First-principles data

According to PBEsol, ordered Ga₀.₅Al₀.₅P₀.₅As₀.₅ (space group Pmm2, no. 25) (+1% biaxial strain in the (001) plane) has a static εr of 12.8.
At the PBEsol level, magnesium sulfate (space group Cmcm, no. 63) shows a static εr of 5.7. Measurements on MgSO4 (phase not stated) find a static permittivity of 8.2 (at 1.6 MHz).
According to PBE, CuPt-ordered GaP₀.₅As₀.₅ (space group R3m, no. 160) (remark: doubtful) has a static εr of 15.0.
At the PBEsol level, Tl₂MoO₆ (space group P3̄1m, no. 162) (remark: doubtful) shows a static εr of 118.0.
At the LDA level, hafnium germanate (space group I4̄m2, no. 119) shows a static εr of 11.4.
At the PBEsol level, CaZn₂P₂ (space group P3̄m1, no. 164) (-0.75% biaxial strain in the (11-20) plane) (remark: doubtful) shows a static εr of 18.8.
According to PBEsol, GaScO₃ (space group R32, no. 155) (on the lattice of GaAlO3) has a static εr of 13.2.
At the PBEsol level, In3Ga2AlP6 (space group P3m1) (remark: doubtful) shows a static εr of 12.8.
At the PBEsol level, rutile HfO2 (space group P42/mnm) (-1% uniaxial strain along [100]) shows a static εr of 26.0. Experimentally, unstrained HfO2 (phase not stated) has a static permittivity of 25 (298 K).
At the PBE+D4 level, KLiSe (space group P4/nmm) (-0.8% uniaxial strain along [100]) shows a static εr of 8.2.
According to PBE, strontium stannate (space group Cmcm, no. 63) has a static εr of 13.3. Experimentally, SrSnO3 (Pnma) has a static permittivity of 12 (ceramic).
According to PBEsol, ordered Mg₀.₅Zn₀.₅S₀.₅Se₀.₅ (space group P3m1, no. 156) (+0.8% uniaxial strain along [0001]) has a static εr of 8.4.
According to r2SCAN, CsNaSe (space group F4̄3m, no. 216) has a static εr of 10.4.
At the PBE level, Ba₂CaTeO₆ (space group I4/m, no. 87) shows a static εr of 19.7.
According to PBE, PbCdSe₂ (space group R3̄m, no. 166) (remark: doubtful) has a static εr of 96.6.
According to PBEsol, A-type yttrium oxide (+2% biaxial strain in the (11-20) plane) has a static εr of 21.5. Experimentally, unstrained Y2O3 (cubic, Ia-3) has a static permittivity of 15.
According to r2SCAN, AlSb (space group F-43m) (-1.6% uniaxial strain along [110]) has a static εr of 11.5. As measured, unstrained AlSb (zincblende, F-43m) has a static permittivity of 11.21 (300 K).
According to PBEsol, MgPbSSe (space group P3m1, no. 156) has a static εr of 9.9.
At the PBEsol level, ordered Sr₀.₅Ca₀.₅O (space group P6̄m2, no. 187) shows a static εr of 14.4.
According to PBE+D3(BJ), SnZnO₂ (space group P4mm, no. 99) has a static εr of 13.0.
At the PBE level, titanium dioxide (space group P3₂21, no. 154) (on the lattice of GeO2) shows a static εr of 9.3. In the lab, unstrained TiO2 (rutile, P42/mnm) shows a static permittivity of 100 (ceramic).
At the PBEsol level, K3Mo2O7Br (space group P63/mmc) shows a static εr of 9.6.
According to PBEsol, Sr₂TiGeO₆ (space group Fm3̄m, no. 225) has a static εr of 37.9.
According to PBE, cubic perovskite barium zirconate (-0.75% biaxial strain in the (001) plane) has a static εr of 63.3. As measured, unstrained BaZrO3 (cubic perovskite, Pm-3m) has a static permittivity of 43.
According to PBEsol, ordered Ge₀.₅Si₂.₅N₄ (space group Pm, no. 6) has a static εr of 8.5.
At the PBEsol level, AlGa3P4 (space group P-43m) shows a static εr of 12.1.
According to PBEsol, silicon carbide (space group P3m1, no. 156) has a static εr of 10.5. Measurements on SiC (phase not stated) find a static permittivity of 9.72 (single crystal, infrared Lorentz oscillator parameter).
According to PBEsol, lead metastannate (space group P4mm, no. 99) (on the lattice of PbTiO3) (remark: doubtful) has a static εr of 111.7. As measured, unstrained PbSnO3 (phase not stated) has a static permittivity of 12 (ceramic, 293 K, at 1 MHz).
At the PBE level, ordered Sc₀.₂₅Ga₀.₂₅Al₀.₅N (space group Cm, no. 8) shows a static εr of 10.7.
At the PBEsol level, fluorite-type strontium fluoride shows a static εr of 7.1. Experiment gives it a static permittivity of 6.46 (at 300 K, by the method of substitution, on single crystals).
At the PBEsol level, ordered ScIn₀.₅Al₀.₅O₃ (space group R3, no. 146) (at 2 GPa) shows a static εr of 15.8.
According to PBE, antifluorite Li2S (space group Fm-3m) has a static εr of 7.7.